DFT results

| compound | space group | system | experiment | theory | calculated band gap [eV] |
|---|---|---|---|---|---|
| PdSn | Pnma | +1% biaxial strain in the (100) plane | unstrained PdSn (B31, Pnma): band gap 0 eV (a metal, no gap) | LAK | 0.00 |
| Mg1 O2 Zn1 | P3m1, #156 | under 8 GPa | Mg1 O2 Zn1 (alloy, P63mc): band gap 4.5 eV (film) | GW (G₀W₀@PBE) | 3.68 |
| Al8 S3 Se5 | Pm, #6 | (001) plane strained biaxially by +1.6% | - | HSE06@PBE | 1.77 |
| WMoN2 | P3m1 | -3% biaxial strain in the (0001) plane | - | PBE | 0.00 |
| rubidium hydride | Fm-3m, #225 | lattice fixed to that of KH | - | HSE03 | 3.47 |
| cubic perovskite cesium lead fluoride | - | - | - | HSE06@PBE | 3.97 |
| Ge5 Si9 | R3m, #160 | (10-10) plane strained biaxially by +3% | - | r2SCAN | 0.24 |
| mercurous fluoride | P6$_{3}$mc, #186 | - | - | rev-vdW-DF2 | 0.00 |
| Br2 Ge1 I2 Sn1 | R3m, #160 | - | - | HSEsol | 2.37 |
| Hf1 O6 Sr2 Zr1 | Fm-3m, #225 | - | - | PBE+rVV10L | 3.52 |
| bismuth(III) selenide | Pnma, #62 | (010) plane strained biaxially by -3% | unstrained Bi2Se3 (rhombohedral tetradymite, R-3m): band gap 0.22 eV (10 K, luminescence) | HSEsol | 1.13 |
| gamma′-TiCo$_{3}$ | - | under 16 GPa | - | PBEsol | 0.00 |
| Ni2 Th1 | Fd-3m, #227 | lattice fixed to that of ThIr$_{2}$ | - | r2SCAN | 0.00 |
| Ba1 O6 Sr1 Ti1 Zr1 | Pmmm, #47 | under uniaxial strain of -2.4% in the [010] direction, other dimensions fixed | - | PBE | 2.28 |
| Cu4 O1 S1 | P-43m, #215 | under uniaxial strain of +2% in the [111] direction, other dimensions fixed | - | GW (G₀W₀@LDA) | 1.82 |
| Mg2 O3 Zn1 | P-3m1, #164 | -1.6% [0001] uniaxial strain | - | GW (G₀W₀@PBE) | 5.34 |
| Hf1 O6 Pb2 Ti1 | P4/mmm, #123 | - | - | HSEsol | 2.81 |
| Ta1 Te8 W1 | P422, #89 | - | - | PBE | 0.00 |
| SnS | F-43m | - | SnS (alpha-SnS, orthorhombic Pnma): band gap 1.05 eV | HSE06 | 0.41 |
| Sn2GeSi | R3m | +2.4% biaxial strain in the (0001) plane | - | r2SCAN | 0.00 |
| Al1 Co1 Fe2 | P4/mmm, #123 | shear strain of +4.5% between the [110] and [001] directions | - | LAK | 0.00 |
| Hf1 O6 Sn1 Sr2 | P4/m, #83 | +0.8% [100] uniaxial strain | - | PBE | 3.28 |
| Hf1 O8 Sn1 Zr2 | Amm2, #38 | - | - | PBEsol | 2.97 |
| O6 Pb2 Sn1 Zr1 | Amm2, #38 | (001) plane strained biaxially by -2% | - | HSE06@PBE | 3.42 |